Calculated properties

| formula | space group | system | method | remark | result | experiment |
|---|---|---|---|---|---|---|
| rocksalt GeTe | - | 2 GPa | HSEsol | doubtful: the result may have an error that comes from the set-up or the analysis | calculated minimum direct band gap 0.306 eV | - |
| TaPtS4 | P2/m | - | DFT (PBEsol) | doubtful: it includes the strain energy of another functional's geometry | formation enthalpy -0.71 eV atom⁻¹ | - |
| NbTe2 | P63/mmc | -1% biaxial strain in the (0001) plane | r2SCAN+D3(BJ) | doubtful | ε⊥ (normal to the (0001) plane) 1.377 % | - |
| tetragonal Ba1 Hf1 Nb1 O6 Pb1 | P4/nmm, No. 129 | - | DFT (PBEsol) | doubtful: the average over energy may be far from the value at the Fermi level itself, and can even change the other way | density of electronic states g(E) within roughly 0.4 eV on either side of the Fermi level 0.323 states/eV per atom | - |
| orthorhombic N2 Sc4 Te3 | Pnma, No. 62 | uniaxial strain ε = -1.5% along [100] | r2SCAN meta-GGA | - | cell volume per atom 22.5 Å3/atom | - |
| trigonal Co2 Ga2 Se5 | P-3m1, No. 164 | - | HSEsol | - | largest atomic spin magnetic moment 1.384 Bohr magnetons | - |
| tetragonal Co1 Cu1 In1 | I4mm, No. 107 | 12 GPa | MACE-MPA-0 (machine-learned potential) | - | cell volume per atom 13.3 Å3/atom | - |
| cubic Co1 Ta7 | Pm-3, No. 200 | +1.5% (001) biaxial strain, out-of-plane dimension fixed | r2SCAN meta-GGA | - | density of electronic states g(E) within roughly 0.2 eV on either side of the Fermi level 0.933 states/eV per atom; E_strain 11.13 meV atom⁻¹; mean in-plane normal stress in the tension-positive convention 6.747 GPa | - |
| triclinic ordered MgSe0.25S0.25Te0.5 | P1, No. 1 | - | DFT-LDA | - | calculated bandgap energy 1.85 eV | - |
| tetragonal ordered LiMg0.5Cd0.5P | P-4m2, No. 115 | - | DFT (PBEsol) | - | elastic Debye temperature θD 446.5 K | - |
| octafluoronaphthalene (C10F8) | - | 1 GPa | DFT-LDA | - | calculated minimum direct band gap 2.916 eV | - |
| rhombohedral B6 Bi1 | R-3m, No. 166 | - | r2SCAN meta-GGA | - | average electron effective mass 0.15 m0 | - |
| SrCrO2 | P4/mmm | -1% biaxial strain in the (100) plane | DFT (PBEsol) | - | cell volume per atom 12.8 Å3/atom | - |
| orthorhombic C2 N2 S2 Se1 | Pnma, No. 62 | +3.6% (001) biaxial strain, out-of-plane dimension fixed | r2SCAN+D3(BJ) | - | average electron effective mass 0.85 m0 | - |
| hexagonal Au1 Ba1 Sn1 | P-6m2, No. 187 | - | LDA (VWN) | - | density of electronic states g(E) within roughly 0.2 eV on either side of the Fermi level 0.498 states/eV per atom; mean carrier speed at the Fermi energy 4.864 10⁵ m/s | - |
| trigonal F6 Ge1 Li1 Rb1 | P312, No. 149 | - | DFT (PBEsol) | - | lowest ω_opt(Γ) (< 0 if imaginary) 66.60 cm^-1; relative permittivity εr (electronic contribution, averaged over directions) 1.938; directionally averaged long-wavelength refractive index 1.392; extraordinary minus ordinary refractive index -0.005 | - |
| rocksalt BaS | - | ε_biax = +2.4% in the (111) plane | MACE-MPA-0 (machine-learned potential) | - | cell volume per atom 34.7 Å3/atom | unstrained BaS (Fm-3m): volume 32.58 Å³/atom (diffraction) |
| monoclinic H4 Hf1 | C2/c, No. 15 | 2 GPa | WC | - | density of electronic states g(E) within roughly 0.2 eV on either side of the Fermi level 0.060 states/eV per atom | - |
| trigonal Ga2 Mg3 Pd4 | P-3m1, No. 164 | ε_biax = -2.4% in the (0001) plane | r2SCAN meta-GGA | - | cell volume per atom 15.0 Å3/atom | - |
| trigonal Cd1 Pb5 Se1 Te5 | P3m1, No. 156 | -2.4% (0001) biaxial strain, out-of-plane dimension fixed | SCAN+rVV10 | - | average electron effective mass 0.18 m0 | - |
| LuVAsO | Pmma | - | DFT (PBEsol) | - | bulk modulus K 102 GPa | - |
| cubic In7 Te1 | Fm-3m, No. 225 | +1.6% uniaxial deformation along [111], cell otherwise fixed | PET-OMat-S (machine-learned potential) | - | E_strain 1.008 meV atom⁻¹; longitudinal stress in uniaxial tension (+) or compression (−) 0.689 GPa | - |
| tetragonal Fe1 Mn2 Ni3 | P4/mmm, No. 123 | - | mBEEF | - | total magnetic moment per atom 1.93 Bohr magnetons per atom | - |
| hexagonal WO3 | P6/mmm, No. 191 | - | HSE06 hybrid DFT | - | average electron effective mass 0.28 m0 | WO3 (P21/c): electron mass 0.9 m_e (298 K, approximate value) |